Computed values

Calculations on Li3Nd2ErSe2S4 (space group P-3m1) (start: r²SCAN) with G0W0 from r2SCAN (remark: 4f levels left out) yield a least direct gap by G0W0 from r2SCAN of 3.87 eV and an excess of the least direct gap over the band gap by G0W0 from r2SCAN of 0.83 eV. With G0W0 from r2SCAN, we obtain for InRbH₂ (space group Pmma) a least direct gap by G0W0 from r2SCAN of 1.78 eV and an excess of the least direct gap over the band gap by G0W0 from r2SCAN of 0.00 eV. With G0W0 from r2SCAN, we obtain for Cd₃SbI₃ (space group Amm2) (start: r²SCAN) a least direct gap by G0W0 from r2SCAN of 1.74 eV and an excess of the least direct gap over the band gap by G0W0 from r2SCAN of 0.00 eV. Calculations on AlCsSiS₄ (space group I4̄) with G0W0 from r2SCAN yield a least direct gap by G0W0 from r2SCAN of 5.78 eV and an excess of the least direct gap over the band gap by G0W0 from r2SCAN of 0.00 eV. With G0W0 from r2SCAN, we obtain for cristobalite-type boron orthophosphate a least direct gap by G0W0 from r2SCAN of 11.54 eV and an excess of the least direct gap over the band gap by G0W0 from r2SCAN of 0.27 eV. With G0W0 from r2SCAN, we obtain for o-trizirconium tetranitride a least direct gap by G0W0 from r2SCAN of 0.57 eV and an excess of the least direct gap over the band gap by G0W0 from r2SCAN of 0.00 eV. In the lab, Zr3N4 (cubic (c-Zr3N4), I-43d) shows a band gap of 1.6 eV. Calculations on antiperovskite Rb₃OBr with G0W0 from r2SCAN yield a least direct gap by G0W0 from r2SCAN of 2.32 eV and an excess of the least direct gap over the band gap by G0W0 from r2SCAN of 0.00 eV. Calculations on Mg₄KAsP₂ (space group R3̄m) (start: r²SCAN) with G0W0 from r2SCAN yield a least direct gap by G0W0 from r2SCAN of 2.65 eV and an excess of the least direct gap over the band gap by G0W0 from r2SCAN of 0.09 eV. Calculations on FeMg₂SrH₈ (space group P3̄m1) (start: r²SCAN) with G0W0 from r2SCAN yield a least direct gap by G0W0 from r2SCAN of 3.41 eV and an excess of the least direct gap over the band gap by G0W0 from r2SCAN of 0.16 eV. Calculations on lithium beryllium phosphate (space group R3) (start: r²SCAN) with G0W0 from r2SCAN yield a least direct gap by G0W0 from r2SCAN of 10.13 eV and an excess of the least direct gap over the band gap by G0W0 from r2SCAN of 0.11 eV. Calculations on KP₃O₈ (space group P3̄) with G0W0 from r2SCAN yield a least direct gap by G0W0 from r2SCAN of 9.25 eV and an excess of the least direct gap over the band gap by G0W0 from r2SCAN of 0.14 eV. With G0W0 from r2SCAN, we obtain for barium metaantimonate (space group P3̄1m) (start: r²SCAN) a least direct gap by G0W0 from r2SCAN of 5.79 eV and an excess of the least direct gap over the band gap by G0W0 from r2SCAN of 0.12 eV. Calculations on GaTlO₂ (space group I4̄2d) (start: r²SCAN) with G0W0 from r2SCAN yield a least direct gap by G0W0 from r2SCAN of 3.97 eV and an excess of the least direct gap over the band gap by G0W0 from r2SCAN of 0.00 eV. With G0W0 from r2SCAN, we obtain for TiO2 (space group Pbcn) (start: r²SCAN) a least direct gap by G0W0 from r2SCAN of 3.64 eV and an excess of the least direct gap over the band gap by G0W0 from r2SCAN of 0.00 eV. Experiment gives TiO2 (anatase, I41/amd) a smallest direct gap of 3.5 eV. Calculations on VLi₃S₄ (space group Pmn2₁) (start: r²SCAN) with G0W0 from r2SCAN yield a least direct gap by G0W0 from r2SCAN of 3.35 eV and an excess of the least direct gap over the band gap by G0W0 from r2SCAN of 0.13 eV. Calculations on Pt₄Hf₃Sb₄ (space group I4̄2m) (start: r²SCAN) with G0W0 from r2SCAN yield a least direct gap by G0W0 from r2SCAN of 1.71 eV and an excess of the least direct gap over the band gap by G0W0 from r2SCAN of 0.48 eV. Calculations on Cd2GeSe4 (space group I-4) with G0W0 from r2SCAN yield a least direct gap by G0W0 from r2SCAN of 2.17 eV and an excess of the least direct gap over the band gap by G0W0 from r2SCAN of 0.00 eV. Calculations on caesium hexafluorosilicate (space group Fm3̄m) (start: r²SCAN) with G0W0 from r2SCAN yield a least direct gap by G0W0 from r2SCAN of 11.97 eV and an excess of the least direct gap over the band gap by G0W0 from r2SCAN of 0.00 eV. With G0W0 from r2SCAN, we obtain for magnesium silicon arsenide (space group C222) a least direct gap by G0W0 from r2SCAN of 1.87 eV and an excess of the least direct gap over the band gap by G0W0 from r2SCAN of 0.00 eV. In experiments on MgSiAs2 (I-42d), the optical gap is 1.83 eV (at an unstated temperature). Calculations on KSbS₂ (space group C2/c) (start: r²SCAN) with G0W0 from r2SCAN yield a least direct gap by G0W0 from r2SCAN of 2.79 eV and an excess of the least direct gap over the band gap by G0W0 from r2SCAN of 0.05 eV. In the lab, it shows a band gap of 1.67 eV (polycrystal, 300 K, database entry flagged as not calculated). Calculations on thiogallate-type cadmium aluminum selenide with G0W0 from r2SCAN yield a least direct gap by G0W0 from r2SCAN of 3.71 eV and an excess of the least direct gap over the band gap by G0W0 from r2SCAN of 0.00 eV. When CdAl2Se4 (I-4) is measured, the band gap is 2.95 eV (single crystal, 295 K, transmittance and reflectance). Calculations on BiAuCs₂ (space group Cmcm) (start: r²SCAN) with G0W0 from r2SCAN yield a least direct gap by G0W0 from r2SCAN of 1.82 eV and an excess of the least direct gap over the band gap by G0W0 from r2SCAN of 0.00 eV. With G0W0 from r2SCAN, we obtain for NaK₂SbS₃ (space group Cc) (start: r²SCAN) a least direct gap by G0W0 from r2SCAN of 4.42 eV and an excess of the least direct gap over the band gap by G0W0 from r2SCAN of 0.07 eV. With G0W0 from r2SCAN, we obtain for Ruddlesden-Popper ZrBa₂O₄ (space group I4/mmm) (start: r²SCAN) a least direct gap by G0W0 from r2SCAN of 5.38 eV and an excess of the least direct gap over the band gap by G0W0 from r2SCAN of 0.18 eV. With G0W0 from r2SCAN, we obtain for antifluorite disodium oxide (start: r²SCAN) a least direct gap by G0W0 from r2SCAN of 4.56 eV and an excess of the least direct gap over the band gap by G0W0 from r2SCAN of 0.00 eV. Calculations on Li₃SCl (space group P6₃mc) (start: r²SCAN) with G0W0 from r2SCAN yield a least direct gap by G0W0 from r2SCAN of 6.35 eV and an excess of the least direct gap over the band gap by G0W0 from r2SCAN of 0.00 eV. With G0W0 from r2SCAN, we obtain for Th₂Ac₂BaO₈ (space group R3̄m) (start: r²SCAN) a least direct gap by G0W0 from r2SCAN of 4.91 eV and an excess of the least direct gap over the band gap by G0W0 from r2SCAN of 0.18 eV. With G0W0 from r2SCAN, we obtain for Sc₂Pr₂BaO₇ (space group P4₂/mnm) (remark: 4f levels left out) a least direct gap by G0W0 from r2SCAN of 6.04 eV and an excess of the least direct gap over the band gap by G0W0 from r2SCAN of 0.10 eV. With G0W0 from r2SCAN, we obtain for TlCl (space group Pm-3m) (start: r²SCAN) a least direct gap by G0W0 from r2SCAN of 3.66 eV and an excess of the least direct gap over the band gap by G0W0 from r2SCAN of 0.00 eV. As measured, TlCl (Pm-3m) has a smallest direct gap of 3.41 eV (CsCl structure, 4.2 K, X6+ to X6-). With G0W0 from r2SCAN, we obtain for Be₂LiNaK₂F₈ (space group P3̄m1) a least direct gap by G0W0 from r2SCAN of 12.23 eV and an excess of the least direct gap over the band gap by G0W0 from r2SCAN of 0.11 eV. With G0W0 from r2SCAN, we obtain for Be₄OF₆ (space group P6₃mc) (start: r²SCAN) a least direct gap by G0W0 from r2SCAN of 13.49 eV and an excess of the least direct gap over the band gap by G0W0 from r2SCAN of 0.02 eV. Calculations on SiO₂N (space group Cmc2₁) with G0W0 from r2SCAN yield a least direct gap by G0W0 from r2SCAN of 10.08 eV and an excess of the least direct gap over the band gap by G0W0 from r2SCAN of 0.06 eV.